Computed values

r2SCAN gives SSe [C2, #5] an atomic volume of 28.3 Å^3/atom.
PBE predicts that Rb2Na2HgBi2 [R-3m] has an atomic volume of 44.0 Å^3/atom.
r2SCAN gives AuMo3SeI5 [P-1] (no spin) an atomic volume of 40.4 Å^3/atom.
r2SCAN+U gives CrLiMo2O8 [P2, #3] an atomic volume of 10.5 Å^3/atom.
When Ge3I5La6 (C2/m) is measured, the volume is 35.78 Å³/atom (diffraction). PBE gives Ge3I5La6 [C2/m, #12] an atomic volume of 37.5 Å^3/atom.
r2SCAN+rVV10 predicts that As2Rb6Te7 [P-1, #2] has an atomic volume of 37.1 Å^3/atom.
In the lab, Zn3V4(PO4)6 (P-1) shows a volume of 10.95 Å³/atom (diffraction). r2SCAN+U gives Zn3V4(PO4)6 [P-1] an atomic volume of 11.0 Å^3/atom.
PBE predicts that AgFe2VO6 [Fdd2] has an atomic volume of 16.6 Å^3/atom.
r2SCAN+rVV10 gives Hf5S10Sn2Te2 [C2/m, #12] an atomic volume of 24.8 Å^3/atom.
PBE gives Br6Cr2Cs3I3 [R3m, #160] an atomic volume of 39.0 Å^3/atom.
PBE predicts that Ca2NPbPr [P4/mmm, #123] has an atomic volume of 24.7 Å^3/atom.
r2SCAN+U gives AgF3Mn [R3m, #160] an atomic volume of 14.3 Å^3/atom.